Computed values

- Co4Ga3Ge in P4/mmm, +1% uniaxial strain along [110], other dimensions held: HSE12s computed E_g 0.00 eV
- MgPb2As2 in C2/m: HSE computed E_g 0.00 eV
- potassium lithium antimonide K₂LiSb in F4̄3m, #216: DD-RSH-CAM computed E_g 1.89 eV
- Tl₂BiOF₅ in I4mm, #107, at the lattice parameters of Cs₂BiOF₅: LDA computed E_g 2.18 eV
- B-V₂O₅ in C2/c, #15, sheared by +4.5% between the [001] and [010] axes: GGA-PBEsol computed E_g 1.34 eV [experiment: unstrained V2O5 (Pmmn): band gap 2.2 eV]
- YFI₂ in P6₃/mmc, #194, biaxially strained by +3% in the (112̄0) plane: DD-RSH-CAM computed E_g 4.55 eV
- Cs₄H₄TeSSe₂ in Cm, #8: HSE12s computed E_g 3.57 eV
- Pb₃ZnSTe₂Se in Pm, #6, -2.4% strain applied along the [001] axis: HSE03 computed E_g 1.06 eV
- Li₄S₃OH₄ in Pm, #6: GGA-PBEsol computed E_g 2.92 eV
- ordered MgSe₀.₂Te₀.₈ in I4̄m2, #119, (001) biaxial strain, ε_∥ = -3%, ε_⊥ = 0: HSEsol computed E_g 3.07 eV
- Fe₂RuZn₃ intermetallic in P4/mmm, #123, at the lattice parameters of Fe₂RuAl₃: PBEsol+DMFT computed E_g 0.00 eV
- Rb2CaF4 in I4/mmm: HSE computed E_g 7.94 eV
- lutetium nickel germanide LuNi₄Ge in F4̄3m, #216: optB88-vdW computed E_g 0.00 eV
- PoAlGaO₄ in I4̄m2, #119: HSE computed E_g 2.14 eV
- Ba₁₀CaLa intermetallic in I4/mmm, #139, biaxially strained by -1% in the (100) plane: HSE computed E_g 0.00 eV
- Zr3SiO in Cmcm: HSE computed E_g 0.00 eV
- Ti₃Ge₂Si₄ in C222, #21: r²SCAN computed E_g 0.00 eV
- hafnium selenide Hf₃Se₂ in I4/mmm, #139, at the lattice parameters of Hf₃Te₂: r2SCAN+D3(BJ) computed E_g 0.00 eV
- antiperovskite Sr3NSb in Pm-3m, -1% biaxial strain in the (001) plane: GAM computed E_g 0.00 eV [experiment: Sr3NSb (Pm-3m): optical gap 1.15 eV (at an unstated temperature, by diffuse reflectance, on a powder)]
- Mg₂Mn₂SiGe in Imma, #74: rev-vdW-DF2 (remark: not the ground state) computed E_g 0.00 eV
- calcium lead sulfide CaPb₄S₅ in Immm, #71: HSE computed E_g 1.32 eV
- K4OBrI in I4mm: DD-r2SCANH computed E_g 3.99 eV
- calcium tin chloride CaSnCl₄ in C2/m, #12: optB88-vdW computed E_g 2.96 eV
- NiAuSn intermetallic in I4/mmm, #139, +1.5% strain applied along the [100] axis: HISS+SOC computed E_g 0.00 eV
- B₂NP in Pmc2₁, #26, (001) biaxial strain, ε_∥ = +3.6%, ε_⊥ = 0: LDA computed E_g 0.84 eV
- palladium gold nitride PdAu₃N in Pm3̄m, #221: HSE computed E_g 0.00 eV
- ordered Hg₀.₅Zn₀.₅Te in I4̄2d, #122, under 3 GPa pressure: HISS computed E_g 1.59 eV
- TaNbCTe2 in C2/m: HSE06+D3(BJ) computed E_g 0.00 eV
- gold aluminum sulfide AuAlS₂ in P2/c, #13, +0.75% strain applied along the [001] axis: DD-PBE0 computed E_g 1.37 eV
- Ga₂AlN₂P in Imm2, #44, (100) biaxial strain, ε_∥ = +1.5%, ε_⊥ = 0: B1WC computed E_g 0.88 eV
- yttrium zirconium niobium oxide YZr₂NbO₈ in I4̄, #82, at the lattice parameters of LaZr₂NbO₈: r2SCANh computed E_g 4.72 eV
- CaLaZn₄ intermetallic in Imm2, #44: LDA (VWN) computed E_g 0.00 eV